Simulation summary

TaSi$_{5}$CGe$_{5}$ in P3m1
functional: hybrid DFT (HSE06)
calculated band gap: 0.00 eV

Pt$_{4}$CuAl$_{5}$ intermetallic in P4/mmm
functional: DFT (r2SCAN)
remark: doubtful
reflectance at 589 nm: 61.12 %
extinction coefficient at 589 nm: 3.443

tetragonal GaZnAu<sub>4</sub>Ce in I-4m2
functional: PET-OMat-S (machine-learned potential)
volume: 19.8 Å³/atom

Sr$_{3}$ZnSb$_{2}$O$_{9}$ in P-3m1
functional: DFT (PBEsol)
calculated smallest direct gap: 0.786 eV

RbTlCu$_{2}$F$_{6}$ (rubidium thallium copper fluoride) in I422, under an applied pressure of 4 GPa
functional: hybrid DFT (HSE06)
density of states within about 0.2 eV of the Fermi level: 0.206 states/eV per atom

CaSnS$_{2}$ (calcium tin sulfide) in Imma
functional: hybrid DFT (HSE06)
calculated band gap: 0.32 eV

strontium zirconium trioxide in R3c
functional: rigid-ion Morse (force field)
remark: doubtful
volume: 14.1 Å³/atom
lab value: SrZrO3 (Pnma): volume = 13.79 Å³/atom (diffraction)

BaAgPO$_{4}$ in P-42$_{1}$m
functional: DFT (LDA)
mean electron effective mass: 0.57 m_e